| compound | space group | system | functional | remark | result | measured |
|---|---|---|---|---|---|---|
| NaV2O4 | C2/c, #15 | - | PBE+U | - | V/N 12 Å³ per atom | volume 11.58 Å³/atom (293 K, diffraction) |
| In4Se3 | Pnnm, #58 | - | vdW-DF-cx | - | longitudinal sound velocity 3.13 km/s; S-wave velocity V_S 1.72 km/s; Debye characteristic temperature 188 K | longitudinal speed of sound 3.15 km/s (polycrystal, ultrasonic measurement), transverse speed of sound 1.81 km/s (polycrystal, ultrasonic measurement), Debye temperature 198 K (from elastic constants, ultrasonic pulse-echo) |
| dioptase (CuSiO3·H2O) | - | - | B3LYP | in its own antiferromagnetic order | magnetic moment per atom 0.0 μ_B/atom | - |
| cotunnite-type SrH2 | - | - | MS2 | - | V/N 15 Å³ per atom | volume 14.93 Å³/atom (293 K, diffraction) |
| fcc Ni | - | - | LDA | - | longitudinal sound velocity 6.49 km/s; S-wave velocity V_S 3.44 km/s; Debye characteristic temperature 525 K | longitudinal speed of sound 5630 m/s (from measured elastic properties), transverse speed of sound 3 km/s (polycrystal, 295 K), Debye temperature 456 K (calorimetric, low-temperature limit) |
| Cs2SnI6 | Fm-3m, #225 | on the r2SCAN+rVV10 structure | DD-r2SCANH | without spin–orbit coupling, which may invert its bands | calculated electronic band gap 1.4 eV | - |
| β-LiAl | Fd-3m | - | r²SCAN | - | lattice parameter along the a axis 6.341 Å | a = 6.37 Å (δ, cubic) |
| A15 Cr3Si | - | - | HSEsol | - | shear modulus (isotropic average) 77.8 GPa; isotropic modulus of elasticity E 187 GPa; Poisson's ratio (polycrystalline average) 0.201 | shear modulus 137 GPa, Young's modulus 351 GPa, Poisson's ratio 0.286 |